DFT results

Within GFN1-xTB (tight binding), AlB4N5 (I-4m2) (+1% uniaxial strain parallel to [110]) is found to have a volume of 6.9 Å³ per atom.

Within WC, BaPdSbO6 (P312) is found to have a density of states within about 0.2 eV of the Fermi level of 0.806 states/eV per atom.

HfZr3CN2 (Imm2) (same cell size and shape as HfNb3CN2) was studied in r²SCAN, where its computed band gap equals 0.00 eV.

Within HSE06, In3GaS4Te2 (P1) is found to have a volume of 30.4 Å³ per atom.

Ca3Fe2PbO9 (P-3m1) was studied in r²SCAN, where its magnetic moment equals 0.40 μB per atom.

Measurements on FeSi (P213) at ambient pressure find a Debye temperature of 680 K (single crystal, from elastic constants, from measured low-temperature elastic constants). FeSi (Pm-3m) (at 12 GPa) was studied in PET-OMAD-S (machine-learned potential), where its longitudinal speed of sound in a polycrystal equals 8.377 km/s, its transverse speed of sound in a polycrystal equals 4.607 km/s and its elastic Debye temperature equals 715.5 K.

Re9CN2 (P-62m) was studied in rVV10 (remark: doubtful: it includes the strain energy of another functional's geometry), where its energy of mixing from Re3N and Re3C in the P-6m2 structure equals -4.218 meV/atom.

Within vdW-DF3-opt2, ε-TaN (P-62m) is found to have a density of states within about 0.2 eV of the Fermi level of 0.099 states/eV per atom.

Within PET-OMat-S (machine-learned potential), VNi6In (P4/mmm) (remark: without LO-TO splitting) is found to have a highest zone-center phonon of 287 cm⁻¹.

Experimentally, BaZnTe2O7 (Ama2) at ambient pressure has a volume of 14.12 Å³/atom (296 K, diffraction). Within SevenNet-l3i5 (machine-learned potential), BaZnTe2O7 (Ama2) (at 5 GPa) is found to have a volume of 13.9 Å³ per atom.

Within PBEsol, In3Al2AsSb4 (R3m) (under biaxial strain of -1.5% in the (0001) plane, other dimensions fixed) is found to have a lowest optical phonon at the zone centre (negative if imaginary) of 25.55 cm⁻¹.

Mg2La2Pd (I4/mmm) was studied in vdW-DF-C09 (remark: without LO-TO splitting), where its highest zone-center phonon equals 209 cm⁻¹.

Within PBEsol+DMFT, Cd2Mn5Te7 (R3m) (remark: not the ground state) is found to have a largest lasting moment of a d shell in the paramagnet of 4.822 μB and a largest instantaneous moment of a d shell of 4.840 μB.

Within PBEsol, Mg2AuN (R3m) (remark: without LO-TO splitting) is found to have a highest zone-center phonon of 515 cm⁻¹.

In experiments on BeS (F-43m), the band gap is 5.5 eV. BeS (P-3m1) was studied in optB86b-vdW, where its computed band gap equals 3.56 eV.

AlB3P2As2 (P3m1) was studied in PBEsol, where its formation energy equals -0.08 eV per atom.